SevenNet-0 (machine-learned potential) run on Ti-Nb-Co compound TiNbCo₆ (P4/mmm, No. 123), +2% [001] uniaxial strain finished: average volume per atom = 11.9 A^3/atom
PBEsol run on La2TiFeO6 (R-3), -1% biaxial strain in the (0001) plane finished: theoretical bandgap = 0.00 eV
HSE06@PBE run on tin lead oxide (SnPbO₂) (Cmc2₁, No. 36) finished: theoretical minimum direct band gap = 2.458 eV
MACE-MPA-0 (machine-learned potential) run on InPN2 (P3m1) finished: average volume per atom = 16.4 A^3/atom
SevenNet-0 (machine-learned potential) run on B2NSb (P3m1), -1% biaxial strain in the (0001) plane (remark: doubtful: it relaxed to a cell whose proportions differ from the given one's by over 8%) finished: strain energy Es = 2.008 meV/atom, average in-plane stress (tensile positive) = -2.842 GPa
PBE run on bismuth scandium aluminum oxide (BiScAl₂O₆) (I4̄2m, No. 121) finished: effective mass of electrons = 0.30 m0
PBE run on Cr₂PBi (P6̄m2, No. 187) finished: DOS near EF (about ±0.2 eV) = 0.539 states/eV per atom, Fermi-surface average of vF = 3.563 10⁵ m/s, spin polarization near EF = 4.04 %, highest spin moment of any atom = 2.877 μB
PBEsol run on ordered Si₀.₅Ge₀.₅ (P3m1, No. 156), at 4 gigapascals finished: cell parameter a = 3.865 Å, c-axis length = 12.67 Å, D_calc = 4.081 g cm⁻³, nearest-neighbor distance averaged over all atoms = 2.351 Å, shortest Ge–neighbor distance in the first coordination shell = 2.367 Å, maximum first-shell Ge–neighbour separation r_max = 2.429 Å
LAK run on CaCdPb (P-62m), +1% uniaxial strain along [1-100] finished: theoretical bandgap = 0.00 eV
PBE+D3(BJ)-ATM run on α-cristobalite SiO2 (P41212), at 3 GPa finished: effective mass of electrons = 0.49 m0; vs expt.: SiO2 (amorphous): electron mass 0.5 m_e (film, tunnelling effective mass, thermally grown thin oxide, Fowler-Nordheim tunnelling)
MACE-MPA-0 (machine-learned potential) run on TiW3Al2C2 (P3m1) finished: average volume per atom = 13.3 A^3/atom
GW (G0W0@PBEsol) run on rutile GeO2 (P42/mnm), +2.25% biaxial strain in the (001) plane finished: theoretical bandgap = 2.91 eV; vs expt.: unstrained GeO2 (rutile, P42/mnm): band gap 4.6 eV
PBE run on Ni-Ag-Zn compound Ni₄AgZn₅ (P4/mmm, No. 123), +1.5% [110] uniaxial strain finished: average transverse strain = -0.586 %
PBEsol run on Föppl-structure LiO, (0001) in-plane biaxial strain of -1.5% finished: average volume per atom = 7.8 A^3/atom; vs expt.: unstrained LiO (P63/mmc): volume 8.47 Å³/atom (diffraction)
SevenNet-l3i5 (machine-learned potential) run on La2ScGaO6 (Fm-3m) finished: min. optical phonon freq. at Γ (imag. as negative) = -235.4 1/cm
GFN1-xTB (tight binding) run on PbGe7 (Pmm2) finished: Debye temperature from elastic constants = 247.7 K
TPSS run on ordered InSb₀.₅As₀.₅ (P4̄m2, No. 115), at 4 gigapascals finished: average volume per atom = 30.1 A^3/atom
PET-MAD-S 1.6 (machine-learned potential) run on LuAgSSe (I41md) finished: single-crystal elastic constant C44 = 21.97 GPa, Hill-averaged Poisson ratio = 0.330, speed of sound (longitudinal, polycrystalline) = 3.936 km s⁻¹, transverse acoustic velocity vT in polycrystalline form = 1.984 km s⁻¹, Debye temperature from elastic constants = 235.8 K
PET-MAD-S 1.6 (machine-learned potential) run on ordered CdSe₀.₅Te₀.₅ (P4/mmm, No. 123) finished: average volume per atom = 25.7 A^3/atom
MACE-MPA-0 (machine-learned potential) run on AgSbTi₂O₆ (R3, No. 146) finished: single-crystal elastic constant C44 = 0.72 GPa, Hill-averaged Poisson ratio = 0.339
PBE+D3(BJ) run on Hf2ZrSe6 (P-3m1), -2% biaxial strain in the (0001) plane finished: strain component in the direction normal to (0001) = 0.748 %
r2SCAN run on ordered W₀.₅Mo₀.₅O₃ (P4/mmm, No. 123), at 8 gigapascals finished: theoretical minimum direct band gap = 0.613 eV
PBE+U run on Gd-V-Mo-Cr compound Gd₂V₂MoCr₄ (P2₁/c, No. 14) finished: heat of formation = 0.42 eV per atom
PBE+D3(BJ) run on ordered InTe₀.₂₅Se₀.₅S₀.₂₅ (R3m, No. 160), (0001) in-plane biaxial strain of -0.75% finished: average volume per atom = 29.6 A^3/atom